crystal & space group & case & expt. & functional & remark & result \\
\hline
LuScBr4Cl2 & C2/m & (100) surface & - & r2SCAN+rVV10 & - & ionization potential 7.6 eV \\
TlSe-type TlS & - & (110) facet & - & r2SCAN+rVV10 & - & ionization potential 4.7 eV \\
TiTaVO6 & Pc & - & - & r2SCAN+U & the magnetic order is undecided & maximum atomic magnetic moment μ$_{max}$ 1.51 Bohr magnetons; saturation magnetic polarisation J$_s$ 0.24 T; energy gain of the FM state over the most stable alternative spin configuration 0.0 meV per magnetic atom \\
cubic RuBe$_4$Al & F$\bar{4}$3m, cubic & - & - & DFT (PBEsol) & - & cell volume per atom 9 A^3/atom \\
monoclinic CuGe$_2$P$_3$ & Cc, monoclinic & temperature: 300 & CuGe2P3 (phase not stated): thermal conductivity 3.76 W/(m K) (300 K) & DFT (r2SCAN) & - & c-axis phonon thermal conductivity κ$_{ph}$ at room temperature (Boltzmann transport equation, r²SCAN meta-GGA) 37.22 W/(m K) \\
tetragonal ordered InSb$_{0.5}$P$_{0.5}$ & I$\bar{4}$2d, tetragonal & - & - & strained cells' levels (r2SCAN, without spin-orbit coupling) & - & electron deformation potential 6.9 eV \\
orthorhombic SrAl$_3$ & Cmcm, orthorhombic & - & - & DFT (r2SCAN) & - & calculated density 2.91 g cm⁻³; energy above the lowest-energy combination of other phases 9 meV/atom; E$_{coh}$ per atom 3.41 eV/atom; Fermi-level density of states 0.36 per eV per atom \\
Fe3GaGeTe3 & R3m & - & - & DFT (r2SCAN) & - & bulk elastic modulus 32 GPa \\
orthorhombic Ba$_8$Sr$_2$Mg$_2$Al$_2$OsTa$_2$W$_3$O$_{30}$ & Immm, orthorhombic & - & - & r2SCAN+U & - & electronic contribution to the dielectric constant 6.62; max. principal BEC of W 18.12 e; greatest of the three principal refractive indices 3.10 \\
tetragonal ordered Mg$_{0.8}$Zn$_{0.2}$Ti$_3$N$_4$ & P4/m, tetragonal & - & - & DFT (r2SCAN) & - & calculated density 5.08 g cm⁻³; energy above the lowest-energy combination of other phases 21 meV/atom; E$_{coh}$ per atom 6.06 eV/atom; Fermi-level density of states 0.23 per eV per atom \\
ZnGaRhO4 & Imma & temperature: 300 & - & hybrid DFT (HSE06) & - & highest principal lattice thermal conductivity at room temperature from the Peierls–Boltzmann equation with the HSE06 hybrid functional 37.73 W/(m K); HSE06-BTE average κ$_{lat}$ at room temperature with no isotope scattering 35.19 W/(m K); Γ$_{4ph}$/Γ$_{total}$ of heat-carrying modes (300 K, BTE, HSE06) 3.7 %; phonon mean free path at 50% cumulative lattice thermal conductivity at room temperature (BTE, HSE06) 220.2 nm; κ$_L$ along a at room temperature (HSE06, BTE) 31.03 W/(m K); κ$_{lat}$ along the b axis at room temperature from the phonon Boltzmann equation in HSE06 37.73 W/(m K) \\
LiCaCuSiS4 & I-4 & - & - & DD-RSH-CAM with spin-orbit coupling & - & calculated energy gap 3.7 eV \\
Cu2SnO3 & P-1 & - & - & DFT (r2SCAN) & - & calculated density 6.03 g cm⁻³; energy above the lowest-energy combination of other phases 132 meV/atom; E$_{coh}$ per atom 4.32 eV/atom \\
orthorhombic YTc$_2$ & Pnnm, orthorhombic & no spin & YTc2 (P63/mmc): volume 18.43 Å³/atom (diffraction) & DFT (r2SCAN) & - & cell volume per atom 18 A^3/atom \\
cubic Ba$_4$Zn$_4$Sn$_{18}$Ge & I$\bar{4}$3m, cubic & - & - & DFT (r2SCAN) & - & net magnetic moment μ 0.0 μB per atom \\
MoNS & P63/mmc & - & - & DFT (r2SCAN) & - & electronic dielectric permittivity ε$_{el}$ (r2SCAN meta-GGA) 12.73 \\
triclinic CuZnGe$_3$P$_5$ & P1, triclinic & - & - & r2SCAN+rVV10 & - & cell volume per atom 19 A^3/atom \\
Mg8TiSn7N16 & R-3m & - & - & DFT (r2SCAN) & - & net magnetic moment μ 0.0 μB per atom \\
orthorhombic SnO & Pmn2$_1$, orthorhombic & - & SnO (P4/nmm): band gap 0.7 eV (indirect, optical absorption) & G0W0 with spin-orbit coupling & - & calculated energy gap 2.4 eV \\
GaAsSe & P-3m1 & - & - & r2SCAN+rVV10 & - & G-modulus 21 GPa; Young's modulus 51 GPa \\
CdMnO2 & R-3m & - & - & r2SCAN+U & - & cell volume per atom 12 A^3/atom \\
tetragonal ordered Ge$_{0.25}$Si$_{0.75}$ & I$\bar{4}$2d, tetragonal & (001) facet & - & DFT (r2SCAN) & - & surface energy γ 1.4 J m⁻² \\
tetragonal Ca$_4$In$_2$N & I4$_1$/amd, tetragonal & - & - & DFT (PBEsol) & - & G-modulus 36 GPa; Young's modulus 85 GPa \\
tetragonal Ni$_3$Be$_2$Zn & P4/mmm, tetragonal & - & - & DFT (r2SCAN) & - & net magnetic moment μ 0.0 μB per atom \\
trigonal LiCr(TeO$_3$)$_2$ & P3, trigonal & - & - & derived from displacements and Berry phases for the dielectric response (r2SCAN+U) & - & mean polar phonon frequency 284 cm^-1 \\
V2O5 & P4/n & - & - & DFT (r2SCAN) & - & net magnetic moment μ 0.0 μB per atom \\
orthorhombic Rb$_4$NaLu$_3$Ta$_2$O$_{12}$ & P2$_1$2$_1$2, orthorhombic & - & - & r2SCANh & - & cell volume per atom 17 A^3/atom \\
cubic SiC$_4$ & Pn$\bar{3}$m, cubic & temperature: 900, bands: hse06, carriers: holes, doping: 19 & - & strained cells' stresses (r2SCAN) & - & longitudinal elastic modulus (AMSET input) 122 GPa \\
Mn2Ni8Ga3Al2Si & P4mm & - & - & DFT (r2SCAN) & - & heat of formation -0.5 eV/atom \\
rhombohedral ZnSc$_8$Hf$_3$Ti$_4$N$_{16}$ & R3m, rhombohedral & - & - & DFT (r2SCAN) & - & heat of formation -2.0 eV/atom \\
monoclinic GaAl$_2$P$_3$ & Cc, monoclinic & (101) facet & - & DFT (r2SCAN) & - & surface energy γ 1.0 J m⁻² \\
triclinic ordered Hf$_{0.5}$Ti$_{0.5}$O$_2$ & P$\bar{1}$, triclinic & - & HfTiO4 (orthorhombic alpha-PbO2 type, disordered, Pbcn): formation enthalpy -2034 kJ/mol (powder, 298 K, oxide-melt solution calorimetry with tabulated oxide enthalpies) & DFT (r2SCAN) & - & heat of formation -3.5 eV/atom \\